DFT results

Formula; Symmetry; Case; Method; Remark; Result; expt.
Sn3CGe2; Cm; -; SCAN; doubtful: it includes the strain energy of another functional's geometry; ΔH_f 0.49 eV atom⁻¹; -
zinc-blende MgSe; F-43m, cubic; -; PBEsol; -; incompressibility 48 GPa; MgSe (Fm-3m): bulk modulus 62.8 GPa (powder, energy-dispersive X-ray diffraction under pressure)
zinc-blende ZnS; -; +2% biaxial (001) strain at constant perpendicular cell length; PBEsol; -; "energy difference ΔE with respect to the unstrained lattice 7.305 meV atom⁻¹; mean in-plane stress (negative in compression) 3.163 GPa"; -
Al2Mo3Ti3C4; P3m1, trigonal; pressure: 7.5 GPa; PBEsol; -; density of states within about 0.4 eV of the Fermi energy 0.397 states/eV per atom; -
LiBSe2; P3m1, trigonal; (0001) biaxial strain, ε = -1.5%; GW (G₀W₀@LDA); doubtful: the step to a band edge, which was taken from another method's bands, may not hold here; calculated min. direct gap 0.669 eV; -
Bi2Te3; R-3m, rhombohedral; (0001) biaxial strain, ε = -0.75%; PBE+D3(BJ); -; "energy difference ΔE with respect to the unstrained lattice 0.891 meV atom⁻¹; mean in-plane stress (negative in compression) -0.504 GPa"; -
CuCo3; C2/m, monoclinic; -; PBE; -; "density of states within about 0.2 eV of the Fermi energy 1.012 states/eV per atom; mean magnitude of the group velocity on the Fermi surface 2.833 10⁵ m/s; spin polarization near the Fermi level -68.04 %; maximum local spin moment 1.707 Bohr magnetons"; -
CuNiSe2S2; P2/m, monoclinic; -; PET-OMat-S (machine-learned potential); -; ΔH_f -0.15 eV atom⁻¹; -
Ge2N2O; Cmc21, orthorhombic; -; MACE-MPA-0 (machine-learned potential); -; mean atomic volume 14.2 Å^3/atom; volume 13.68 Å³/atom (diffraction)
Ni5CuSn6; P-3m1; -; LDA; -; density of states within about 0.4 eV of the Fermi energy 0.460 states/eV per atom; -
Al2GaInS6; R3, rhombohedral; -; HSE06@PBE; -; calculated electronic band gap 2.20 eV; -
elpasolite GaKRb2F6; Fm-3m, cubic; -; PBEsol; -; "density ρ 3.815 g/cm³; unit-cell parameter a 8.817 angstrom"; a = 8.807 Å (cubic Fm-3m)
LuCeSn6; P4/mmm; -; SevenNet-0 (machine-learned potential); -; incompressibility 62 GPa; -
AuCaAs; P63/mmc, hexagonal; -; PBEsol; without LO-TO splitting; top zone-centre optical mode 220 cm-1; -
Cd3ZnSe4; I-42m, tetragonal; -; LDA; -; mean atomic volume 22.6 Å^3/atom; -
NbTaAl2O8; Cm, monoclinic; -; PBEsol; -; mean atomic volume 11.8 Å^3/atom; -
In3P2As; I-4m2; -; r2SCAN; -; mean atomic volume 26.6 Å^3/atom; -
tau-MnAl; P4/mmm; -; PET-OMat-S (machine-learned potential); -; mean atomic volume 13.3 Å^3/atom; -
V2O5; C2/c; on the lattice of Nb2O5; PBEsol+U; -; calculated min. direct gap 2.209 eV; unstrained V2O5 (Pmmn): smallest direct gap 2.3 eV (powder, diffuse reflectance)
W2NbTa; P2/m, monoclinic; -; PBE; -; density of states within about 0.2 eV of the Fermi energy 0.682 states/eV per atom; -
Ti3SnSe8; P-4, tetragonal; -; PET-MAD-S 1.6 (machine-learned potential); -; incompressibility 13 GPa; -
Mg3Cs2N2S; P6/mmm, hexagonal; -; LDA; -; "density ρ 2.739 g/cm³; nearest-neighbor distance averaged over all atoms 2.468 angstrom; unit-cell parameter a 6.493 angstrom; cell length c 6.623 angstrom; average Mg-site bond length (2 nearest neighbors) 1.874 angstrom"; -
Ga8P7As; R3; +1% biaxial strain in the (0001) plane; HSE06@PBE; doubtful: the step to a band edge, which was taken from another method's bands, may not hold here; calculated electronic band gap 0.29 eV; -
Ca2RbCsI6; P4/mmm, tetragonal; -; PBEsol; -; mean atomic volume 45.0 Å^3/atom; -